DFT results

Q: What does MACE-MPA-0 (machine-learned potential) give for AlB2-type YB2 (P6/mmm) (-1% uniaxial strain along [11-20]) (remark: without LO-TO splitting)?
A: The highest zone-center phonon is 626 cm⁻¹.

Q: What does r2SCAN give for YAs (yttrium arsenide) (Fm3̄m, no. 225) (cell parameters taken from ScAs) (remark: without LO-TO splitting)?
A: The highest zone-center phonon is 250 cm⁻¹.

Task: estimate the PBEsol result for Mg3Sb2 (P-3m1) (-1% uniaxial strain along [11-20]) (remark: without LO-TO splitting).
Answer: highest zone-center phonon 247 cm⁻¹

Task: estimate the PET-OMat-S+D3(BJ) (machine-learned potential) result for GaAl₂P₂N (I4̄m2, no. 119) (remark: without LO-TO splitting).
Answer: highest zone-center phonon 513 cm⁻¹

Q: What does r2SCAN give for Pt2Si (I4/mmm) (remark: without LO-TO splitting)?
A: The highest zone-center phonon is 333 cm⁻¹.

Q: What does PBEsol give for B2 PdCu (Pm3̄m, no. 221) (+2.4% (001) biaxial strain) (remark: without LO-TO splitting)?
A: The highest zone-center phonon is 222 cm⁻¹.

Q: What does PBEsol give for AlB2-type NbB2 (P6/mmm) (+1% biaxial strain in the (11-20) plane) (remark: without LO-TO splitting)?
A: The highest zone-center phonon is 810 cm⁻¹.

Q: What does PBEsol give for Ge₃C (P4̄m2, no. 115) (remark: without LO-TO splitting)?
A: The highest zone-center phonon is 551 cm⁻¹.

Task: estimate the PBE result for B2 RuZr (Pm-3m) (remark: without LO-TO splitting).
Answer: highest zone-center phonon 182 cm⁻¹

Task: estimate the PET-MAD-S 1.6 (machine-learned potential) result for TiWMoC₂ (R3m, no. 160) (remark: without LO-TO splitting).
Answer: highest zone-center phonon 631 cm⁻¹

Q: What does PET-OMAD-S (machine-learned potential) give for NbTaMo₂ (Fm3̄m, no. 225) (remark: without LO-TO splitting)?
A: The highest zone-center phonon is 241 cm⁻¹.

Q: What does PBEsol give for A15 Mo₃Ga (remark: without LO-TO splitting)?
A: The highest zone-center phonon is 294 cm⁻¹.

Task: estimate the PBEsol result for B2 ruthenium aluminide (Pm3̄m, no. 221) (remark: without LO-TO splitting).
Answer: highest zone-center phonon 323 cm⁻¹

Task: estimate the PBEsol result for Ca₂ZnN₂ (I4/mmm, no. 139) (under 16 GPa pressure) (remark: without LO-TO splitting).
Answer: highest zone-center phonon 751 cm⁻¹

Q: What does LDA give for berndtite (tin(IV) sulfide) (P3̄m1, no. 164) (+1% (0001) biaxial strain) (remark: without LO-TO splitting)?
A: The highest zone-center phonon is 329 cm⁻¹.
Experiment gives unstrained SnS2 (P-3m1) a highest zone-centre phonon of 339 cm⁻¹ (single crystal, room-temperature far-infrared reflectivity).

Task: estimate the PBEsol result for W₄Al₂CN (P3̄m1, no. 164) (remark: without LO-TO splitting).
Answer: highest zone-center phonon 744 cm⁻¹

Task: estimate the PBEsol result for half-Heusler hafnium nickel tin (+3.6% (001) biaxial strain) (remark: without LO-TO splitting).
Answer: highest zone-center phonon 209 cm⁻¹

Task: estimate the PBEsol result for rock-salt sodium fluoride (Fm3̄m, no. 225) (under 1.5 GPa pressure) (remark: without LO-TO splitting).
Answer: highest zone-center phonon 262 cm⁻¹
Experiment gives NaF (Fm-3m) at ambient pressure a highest zone-centre phonon of 250.5 cm⁻¹.

Task: estimate the r2SCAN result for LaMg₂Ge₂ (P3̄m1, no. 164) (remark: without LO-TO splitting).
Answer: highest zone-center phonon 243 cm⁻¹

Task: estimate the PBEsol result for InAuPdSn (P3m1) (remark: without LO-TO splitting).
Answer: highest zone-center phonon 196 cm⁻¹

Task: estimate the PET-OMAD-S (machine-learned potential) result for rock-salt quicklime (Fm3̄m, no. 225) (under 4 GPa pressure) (remark: without LO-TO splitting).
Answer: highest zone-center phonon 293 cm⁻¹
Measurements on CaO (Fm-3m) at ambient pressure find a highest zone-centre phonon of 311 cm⁻¹.

Task: estimate the PBEsol result for Ca₃PCl₃ perovskite (+1.5% (001) biaxial strain) (remark: without LO-TO splitting).
Answer: highest zone-center phonon 285 cm⁻¹

Task: estimate the PET-OMAD-S (machine-learned potential) result for Hf2Au (I4/mmm) (remark: without LO-TO splitting).
Answer: highest zone-center phonon 159 cm⁻¹

Task: estimate the PBEsol result for Au₂CuIn (P6̄m2, no. 187) (remark: without LO-TO splitting).
Answer: highest zone-center phonon 206 cm⁻¹